Crystal	Symmetry	Case	Method	Valence band maximum below the vacuum level [eV]	measured
Ta₂SrBaO₇(001) surface	#71	-	r2SCAN meta-GGA	4.48	-
Rb3AuSe2	R-3c	(11-20) surface	r²SCAN+rVV10	2.93	-
chalcopyrite GaAgS₂(110) surface	-	-	r²SCAN+rVV10	6.27	-
Sn₂KCsO₃(0001) surface	#166	-	r2SCAN meta-GGA	2.72	-
CaGeO₃ perovskite(120) surface	#62	-	r2SCAN meta-GGA	6.85	-
Ga₆Mg₄Se₁₃(100) surface	#217	-	r²SCAN+rVV10	5.86	-
CeInB₂O₆(10-14) surface	#148	-	r2SCAN meta-GGA	3.71	-
M'-TaGdO₄(010) surface	-	-	r²SCAN+rVV10	7.67	-
SnI2	P-3m1	(0001) surface	r²SCAN+rVV10	5.98	SnI2 (C2/m): ionisation energy = 5.64 eV (film, UPS)
Zn3P2S8	P-4n2	(111) surface	r2SCAN meta-GGA	6.09	-
WS2	P-62c	(0001) surface	r²SCAN+D4	5.61	WS2 (R3m): ionisation energy = 5.74 eV (film, 1 layer)
Na4CaWN4	Cm	(010) surface	r2SCAN meta-GGA	3.13	-